How well do first-principles methods describe C8H7NO6 (P21/m)?

Volume. Calculations give 9.27 Å³/atom with r2SCAN+rVV10. Measurements give 9.98 Å³/atom (293 K, diffraction).